HSE06 run on karelianite (V2O3) finished: computed least direct gap = 1.84 eV [experimental value: V2O3 (C2/c): band gap = 0.6 eV (at an unstated temperature)]
r2SCAN run on hexagonal PdV2N [P63/mmc] finished: bulk modulus = 233 GPa
Boltzmann equation in r2SCAN run on Li2GeO3 [C2/c], temperature: 300 finished: mean lattice thermal conductivity in r2SCAN at 300 K = 6.41 W/(m K), lattice thermal conductivity in its worst direction at 300 K by the Boltzmann equation in r2SCAN = 4.53 W/(m K), ratio of the best direction's lattice thermal conductivity to the worst's at 300 K by the Boltzmann equation in r2SCAN = 1.70, mean width of the phonons, as a share of their frequency, at 300 K by the Boltzmann equation in r2SCAN = 3.19 %, share of the lattice thermal conductivity that is tunnelling between modes at 300 K by the Boltzmann equation in r2SCAN = 11.90 %
r2SCAN run on CsCl-type SrS, (211) face finished: surface energy = 0.54 J/m2
Meep, on r2SCAN run on tetragonal In6IrBa [P4/mmm] finished: wire-grid extinction ratio at 193 nm = 9.3 dB, wire-grid transmittance at 193 nm = 26 %
r2SCAN run on rhombohedral Cr3ScMg2Se8 [R-3m] finished: shear modulus = 26 GPa, Young's modulus = 70 GPa
r2SCAN+U run on 4H-MnSrO3 [P63/mmc], (10-10) face finished: surface energy = 1.10 J/m2
r2SCAN run on Hf3ZrC2 [R-3m] finished: density = 10.87 g/cm³, energy above competing phases = 44 meV/atom, cohesive energy = 7.40 eV/atom, states at Fermi level = 0.57 per eV per atom